Simulation summary

1. chromium germanide Cr₇Ge (No. 200), under biaxial strain of +2% in the (111) plane: PBEsol V/N 12 Å^3/atom
2. ZnSb₂O₆ (No. 12): PBEsol V/N 12 Å^3/atom [measured: ZnSb2O6 (P42/mnm): volume = 11.19 Å³/atom (diffraction)]
3. intermetallic RhAl₅ (No. 164): PET-OMat-S (machine-learned potential) V/N 16 Å^3/atom
4. titanium cobalt platinum silicide TiCo₂PtSi₄ (No. 6): SevenNet-0 (machine-learned potential) V/N 14 Å^3/atom
5. vanadium gallium oxide V₇Ga₂O₆ (No. 12): PBEsol V/N 10 Å^3/atom
6. Ti₅BSn₃ (No. 193): r²SCAN V/N 17 Å^3/atom
7. iron gallium nitride Fe₃GaN (No. 63), under biaxial strain of +0.5% in the (001) plane: r²SCAN V/N 11 Å^3/atom
8. intermetallic WAl₅ (No. 155): PET-OMAD-S (machine-learned potential) V/N 15 Å^3/atom
9. lanthanum lead oxide La₄Pb₂O (No. 139): PET-OMat-S (machine-learned potential) V/N 30 Å^3/atom
10. BaPbAu2As2 (P-3m1): AM05 V/N 25 Å^3/atom
11. lanthanum gold selenide LaAuSe₂ (No. 7): optPBE-vdW V/N 32 Å^3/atom
12. Ca2IrGaO6 (C2/m), +0.75% biaxial strain in the (010) plane: MACE-MPA-0 (machine-learned potential) V/N 12 Å^3/atom
13. intermetallic ScTaPt₄Ga₂ (No. 187): PBEsol V/N 16 Å^3/atom
14. Ti2NbSn (Cmcm): MACE-MPA-0 (machine-learned potential) V/N 18 Å^3/atom
15. WSnS₂Se₂ (No. 156): r2SCAN+rVV10 V/N 22 Å^3/atom
16. manganese telluride Mn₅Te₄ (No. 87), antiferromagnetic order between adjacent (001) planes: PBEsol V/N 18 Å^3/atom
17. SrAg3 (P63/mmc): HSE06 V/N 25 Å^3/atom
18. manganese hafnium silicide Mn₂Hf₃Si₄ (No. 12), under biaxial strain of +0.75% in the (001) plane: PBEsol V/N 15 Å^3/atom
19. AuAg (I41/amd), started as I41/amd: WC V/N 17 Å^3/atom
20. HfO2 (Pca21): PET-OMat-S+D3(BJ) (machine-learned potential) V/N 11 Å^3/atom [measured: HfO2 (P21/c): volume = 11.53 Å³/atom (diffraction)]
21. titanium platinum oxide TiPtO₄ (No. 113): PBEsol V/N 11 Å^3/atom
22. Zr3Co3Zn2Hg (Ama2), Pm order with 67% unlike pairs: MACE-MPA-0 (machine-learned potential) V/N 16 Å^3/atom
23. barium copper oxide Ba₂Cu₃O₅ (No. 71): PBEsol V/N 13 Å^3/atom
24. Ti2ScN (R-3m): r2SCAN+rVV10 V/N 15 Å^3/atom